First-principles data

Calculations on MoCoNi3Si7 (R3m) with r2SCAN yield a DOS within ~0.4 eV of EF of 0.405 states/eV per atom.

Calculations on Cd on the Mg site (Cd(Mg)) in tetragonal Mg2Ag (#139) (1 in 18) with TPSS (remark: doubtful) yield a DOS within ~0.4 eV of EF of 0.219 states/eV per atom.

With WC, we obtain for the orthorhombic SnS(110) surface (#62) (5.6 Å film) an ionization potential (IP) of 5.03 eV. Measurements on SnS (Pnma) find an ionisation energy of 4.71 eV (single crystal, 300 K, XPS).

Calculations on the (010) surface of orthorhombic CoTe2 (Pnnm) (6.3 Å film) with PBE yield a surface energy of 0.43 J/m^2.

Calculations on the rhombohedral SnHfGe2(11-20) surface (#160) (13.0 Å film) with PBEsol (remark: doubtful: the cells may differ in a second way, such as a distortion that only some of them made, so their differences needn't come from the stated change) yield an electron work function of 4.58 eV.

With PBEsol, we obtain for the tetragonal ZrO2(100) surface (7.2 Å film) (remark: doubtful: the cells may differ in a second way, such as a distortion that only some of them made, so their differences needn't come from the stated change) a surface energy of 1.10 J/m^2. Experimentally, ZrO2 (tetragonal, P42/nmc) has a mean surface energy of 0.9 J/m² (powder, nanostructure, surface enthalpy, nanocrystalline, area from XRD crystallite size, oxide melt solution calorimetry).

Calculations on the GaP(110) surface (15.4 Å film) with PBEsol yield an ionization potential (IP) of 5.29 eV. As measured, it has an ionisation energy of 6.01 eV ((110) face).

Calculations on the orthorhombic Au2O3(010) surface (#43) (13.0 Å film) with PBE yield a surface energy of 1.08 J/m^2.

Calculations on orthorhombic Pd2SeO (#69) with LDA yield a mean atomic volume of 15.9 Å³/atom.

Calculations on tetragonal Y4P2Se2S (#111) with LDA (remark: doubtful: the gap is so narrow that the bands may be crossed or inverted) yield a computed bandgap energy of 0.05 eV.

With PBE+D3(BJ), we obtain for the trigonal InGaAlSb3(11-20) surface (#156) (6.6 Å film) an EA of 4.48 eV.

With HSE06, we obtain for a neutral Sn-on-Si antisite (Sn(Si)) in rhombohedral ordered Sn0.5Ge0.25Si0.25 (#160) (28-atom cell) a computed widest band gap in the vicinity of the Fermi level of 0.290 eV and a computed ε(lowest unoccupied) − ε(highest occupied) of 0.290 eV.

Calculations on cuprite Cu2O with HSEsol yield a computed Eg^dir of 2.102 eV. When Cu2O (Pn-3m) is measured, the band gap is 2.1 eV (cuprite).

With WC, we obtain for a neutral Ti vacancy defect (Vac(Ti)) in cubic TiNi5 (#216) (24-atom cell) a DOS within ~0.4 eV of EF of 1.351 states/eV per atom.

With PBE, we obtain for Hg on the Al site (Hg(Al)) (site 1 of 2) in monoclinic InGaAl2Sb4 (#6) (1 in 8) a lattice constant a of 7.361 angstrom, a b of 4.451 angstrom, a unit-cell edge length c of 7.769 angstrom, an average of the 4 shortest interatomic distances from the doping site of 2.814 angstrom and a volumetric strain based on volume per atom of 0.764 %.

Calculations on monoclinic In5AlAs2Sb4 (#6) with PET-OMAD-S (machine-learned potential) yield an incompressibility of 46 GPa.

Calculations on SeS (P4/mmm) with PET-OMat-S (machine-learned potential) yield a ΔH_mix from the Cmmm end members S and Se of 12.75 meV/atom.

With PBEsol, we obtain for orthorhombic MnFeNi2 (#47) (remark: not the ground state) a DOS within ~0.2 eV of EF of 1.258 states/eV per atom, a ⟨vF⟩ of 2.236 10⁵ m/s, a spin polarization ratio near the Fermi energy of 39.14 % and a maximum local spin moment of 2.280 μB.

Calculations on the (11-20) surface of wurtzite CdSe (P63mc) (6.4 Å film) with r2SCAN yield a surface energy of 0.35 J/m^2.

Calculations on As on the Se site (As(Se)) in trigonal Mg3S2Se (#164) (1 in 4) with r2SCAN (remark: doubtful: it includes the strain energy of another functional's geometry) yield a substitution energy of 2.58 eV.

Calculations on a (100) surface slab of Ni2Ag3 (about 8 Å thick, with Mg for the outermost Ag) with PBEsol yield a DOS within ~0.2 eV of EF of 0.700 states/eV per atom.

With PBE+D3, we obtain for the (0001) surface of InCu3O2 (R-3m) (9.7 Å film) a DOS within ~0.2 eV of EF of 0.060 states/eV per atom.

Calculations on monoclinic In2Al3As4Sb (#8) with PBE yield a ΔEf of -0.34 eV per atom.

Calculations on Sb on the Ti site (Sb(Ti)) in monoclinic SnTi2O6 (#5) (1 in 8) with PBEsol yield a net magnetic moment of the simulation cell (spin only) of 1 μB and a maximum local spin moment of 0.148 μB.